1. CsCuCl2 (Pa-3): HSE06 hybrid DFT theoretical bandgap 4.92 eV
2. gamma-CuBe, (210) surface: DFT (PBE) E<sub>vac</sub> − E<sub>F</sub> 4.63 eV
3. LiCuO<sub>2</sub> (C2/m): DFT (PBE) net magnetization 0.00 μ_B/atom
4. α-CuGaO<sub>2</sub>, no spin: r2SCAN meta-GGA incompressibility 175 GPa; vs observed: CuGaO2 (delafossite, R-3m): bulk modulus = 202 GPa (powder)
5. Mn<sub>3</sub>Si (Pm-3n): r2SCAN meta-GGA (remark: the magnetic order is undecided) largest local moment 2.92 μ_B, μ<sub>0M</sub> 0.00 T, spin polarization ratio at the Fermi energy (absolute value) 0.0 %, magnetic energy difference ΔE = E<sub>other</sub> − E<sub>FM</sub> (lowest-energy other order) -180 meV per magnetic atom; vs observed: Mn3Si (DO3, Fm-3m): ordered moment = 0.19 μB (for Mn, A,C site)
6. USb<sub>2</sub>O<sub>6</sub> (C2/m): r²SCAN+rVV10 V/N 14.7 Å³/atom; vs observed: volume = 14.96 Å³/atom (diffraction)
7. MoOsB4 (P-6m2): DFT (PBE) V/N 9.3 Å³/atom
8. HfPd3 (Pm-3m): r2SCAN meta-GGA enthalpy of formation -0.86 eV per atom; vs observed: HfPd3 (P63/mmc): formation enthalpy = -354 kJ/mol
9. AuScF<sub>6</sub> (Cmcm): r²SCAN+rVV10 incompressibility 45 GPa
10. LuHfSbO<sub>6</sub> (P2/c): r²SCANh theoretical E<sub>g</sub> (direct) 4.88 eV, theoretical electronic band gap E<sub>g</sub> with SOC included 4.88 eV, ρ 9.01 g/cm^3, formation energy ΔE<sub>cp</sub> relative to the most competing phases 5 meV/atom
11. β-tin-type InSb: r2SCAN meta-GGA enthalpy of formation -0.04 eV per atom; vs observed: InSb (F-43m): formation enthalpy = -30.5 kJ/mol, or -0.158 eV/atom (298.15 K)
12. LiYO<sub>2</sub> (R-3m): r2SCAN meta-GGA V/N 12.2 Å³/atom; vs observed: LiYO2 (P21/c): volume = 12.87 Å³/atom (diffraction)
13. CrMoCl<sub>6</sub> (P-31m): HSE06 hybrid DFT net magnetization 0.00 μ_B/atom
14. Ra<sub>2</sub>IrO<sub>5</sub> (P4/mmm): r2SCAN meta-GGA ρ 8.32 g/cm^3, atomisation energy per atom 4.95 eV per atom
15. Lu<sub>2</sub>B<sub>4</sub>O<sub>8</sub>(C<sub>2</sub>O<sub>4</sub>) (P-1): r2SCAN meta-GGA net magnetization 0.00 μ_B/atom
16. Sc16Ge7Si6 (P2/m): r2SCAN meta-GGA ρ 4.03 g/cm^3, formation energy ΔE<sub>cp</sub> relative to the most competing phases 188 meV/atom, atomisation energy per atom 4.84 eV per atom, D(E<sub>F</sub>) 0.72 per eV per atom
17. OsO<sub>2</sub>(OH)<sub>2</sub> (P2<sub>1</sub>/c): r2SCAN meta-GGA enthalpy of formation -0.96 eV per atom
18. NiNbTe2 (Pmna): r²SCAN+rVV10 net magnetization 0.00 μ_B/atom
19. Se<sub>6</sub>Br<sub>3</sub>Cl (P1): r²SCAN+D4 enthalpy of formation -0.09 eV per atom
20. Ba3Tm2W2O12 (P-4m2): DFT (PBE) enthalpy of formation -2.91 eV per atom
21. AlOSCl<sub>5</sub> (P2<sub>1</sub>/m): r²SCAN+D4 theoretical bandgap 2.95 eV
22. Hg3Si5Te12 (R3), no spin: DFT (PBE) V/N 64.3 Å³/atom
23. NaAsTe<sub>2</sub> (C2/c): HSE06 hybrid DFT theoretical bandgap 1.16 eV
24. CsBa<sub>3</sub>PbBi (Pmc2<sub>1</sub>): HSE06 hybrid DFT theoretical E<sub>g</sub> (direct) 0.39 eV